DFT results

* chalcopyrite CdGeAs2 [I-42d], Ir substituting for Ge, 1 in 8: DFT-HSE06 calculated largest spacing between adjacent energy levels near the Fermi level 0.558 eV, calculated E_LUMO − E_HOMO 0.000 eV; vs experiment: undoped CdGeAs2 (I-42d): band gap = 0.57 eV
* MnN (manganese mononitride) [I4/m], (1 1 0) surface plane, film thickness 15.8 Å: DFT-r2SCAN density of states within about 0.2 eV of the Fermi energy 0.680 states/eV per atom
* InAl3P3As [Pmm2], C substituting for P (site 3 of 3), 1 in 12: DFT-PBEsol substitutional energy 2.54 eV
* Au6Ag5Sn, film, in (010) orientation,, approximately 9 Å in thickness, {11-20}-oriented in the parent hexagonal frame, copper in place of the outermost silver: DFT-PBEsol density of states within about 0.2 eV of the Fermi energy 0.306 states/eV per atom
* YSc2AlC [P4/mmm], neutral Al interstitial, 30-atom cell: DFT (LDA) density of states within about 0.4 eV of the Fermi energy 0.462 states/eV per atom
* Ba2Sn3O8 [C2/m]: rigid-ion Morse (force field) lowest zone-center optical phonon frequency (negative if imaginary) 81.81 cm^-1
* ZnAl [P4/nmm]: DFT-r2SCAN lattice constant a 2.803 Å, c-axis length 7.721 Å
* (0 1 0)-oriented CdHg4SeTe4 surface [Imm2], film thickness 9.1 Å: PET-OMAD-S (machine-learned potential) γ_surf 0.17 J/m²